We ran PET-OMat-S (machine-learned potential) on Ni5PdGe2Si in Amm2 (at 3 GPa) and found that its average volume per atom is 12 Å^3/atom.

We ran PBEsol on La2CoNi7Zn2 in P-6m2 (+1% biaxial strain in the (0001) plane) and found that its average volume per atom is 14 Å^3/atom.

We ran PET-MAD-S 1.6 (machine-learned potential) on TaZrSiGe in Pmm2 and found that its average volume per atom is 17 Å^3/atom.

We ran PBE on B20 NiSi in P213 and found that its average volume per atom is 12 Å^3/atom. In the lab, NiSi (Pnma) shows a volume of 12.15 Å³/atom (diffraction).

We ran PET-OMAD-S (machine-learned potential) on Nb2PbBa3O9 in P6_3/mmc (-0.5% (0001) biaxial strain) and found that its average volume per atom is 16 Å^3/atom.

We ran PBEsol on ZrHfN2 in C2/m and found that its average volume per atom is 12 Å^3/atom.

When Sn3Si2C3 in Pm is calculated with PET-MAD-S 1.6 (machine-learned potential), the average volume per atom is 17 Å^3/atom.

When Hf3Mo3C2N4 in P-3m1 is calculated with PET-MAD-S 1.6 (machine-learned potential), the average volume per atom is 11 Å^3/atom.

We ran PBE on NiRuSi2 in P2_1 and found that its average volume per atom is 12 Å^3/atom.

We ran MACE-MPA-0 (machine-learned potential) on RbAgO in P4/nmm and found that its average volume per atom is 34 Å^3/atom. Experimentally, RbAgO (I-4m2) has a volume of 24.55 Å³/atom (diffraction).

When rock-salt titanium monocarbide in Fm-3m (pressure: 7.5 GPa) is calculated with MEAM (force field), the average volume per atom is 10 Å^3/atom. Experiment gives TiC (Fm-3m) at ambient pressure a volume of 10.13 Å³/atom (diffraction).

When SnSi3 in Pm is calculated with PBEsol, the average volume per atom is 23 Å^3/atom.

When TiO2 in C2/c is calculated with LDA, the average volume per atom is 24 Å^3/atom. Experimentally, TiO2 (P42/mnm) has a volume of 10.41 Å³/atom (diffraction).

When Cd2SeTe in P3m1 is calculated with PBE, the average volume per atom is 33 Å^3/atom.

We ran PET-OMat-S (machine-learned potential) on ZrW2N3 in P-3m1 and found that its average volume per atom is 11 Å^3/atom.

We ran PBE on NiIr2Fe in P-6m2 and found that its average volume per atom is 13 Å^3/atom.

When HgCd2Te3 in I-4m2 is calculated with PET-OMat-S (machine-learned potential), the average volume per atom is 37 Å^3/atom.

We ran PBEsol on RuW in P4/mmm and found that its average volume per atom is 15 Å^3/atom.

We ran PBE+U on NbFeO3F2 in Cmcm and found that its average volume per atom is 14 Å^3/atom.

When titanium mononitride in P6_3/mmc is calculated with PBEsol, the average volume per atom is 10 Å^3/atom. In the lab, TiN (Fm-3m) shows a volume of 9.49 Å³/atom (diffraction).

We ran PBE+SOC on cubic perovskite CsCaF3 in Pm-3m and found that its average volume per atom is 19 Å^3/atom.

We ran PBE on Bi4MoFeCa2 in P-4m2 and found that its average volume per atom is 27 Å^3/atom.

We ran PET-OMat-S+D3(BJ) (machine-learned potential) on hexagonal cesium magnesium trichloride in P6_3/mmc (-0.5% (0001) biaxial strain) and found that its average volume per atom is 28 Å^3/atom.

We ran PBE on VLaO2S in P4/mmm and found that its average volume per atom is 15 Å^3/atom.

When SnGe3O8 in Immm (-0.8% uniaxial strain along [010]) is calculated with rigid-ion Morse (force field), the average volume per atom is 10 Å^3/atom.

We ran r2SCAN+rVV10 on stishovite (silicon dioxide) in P4_2/mnm (pressure: 2.5 GPa) and found that its average volume per atom is 8 Å^3/atom. In experiments on SiO2 (P42/mnm) at ambient pressure, the volume is 7.77 Å³/atom (diffraction).

When niobium monophosphide in I4_1md (ε_[110] = -0.8%, uniaxial) is calculated with PBEsol, the average volume per atom is 15 Å^3/atom.

We ran PW91 on In2AlN3 in Immm and found that its average volume per atom is 12 Å^3/atom.

When niobium(V) oxychloride in P4_2/mnm (pressure: 4.5 GPa) is calculated with PET-OMAD-S+D3(BJ) (machine-learned potential), the average volume per atom is 19 Å^3/atom. In experiments on NbOCl3 (P42/mnm) at ambient pressure, the volume is 23.40 Å³/atom (diffraction).

We ran PBE on Li2FeTe2 in P-4m2 (-1% biaxial strain in the (001) plane) (remark: not the ground state) and found that its average volume per atom is 26 Å^3/atom.

When lonsdaleite (C) in P63/mmc is calculated with MACE-MPA-0 (machine-learned potential), the average volume per atom is 6 Å^3/atom. Experimentally, it has a volume of 5.66 Å³/atom (diffraction).

We ran LDA on Sn2Pb2S3Se in Cm and found that its average volume per atom is 25 Å^3/atom.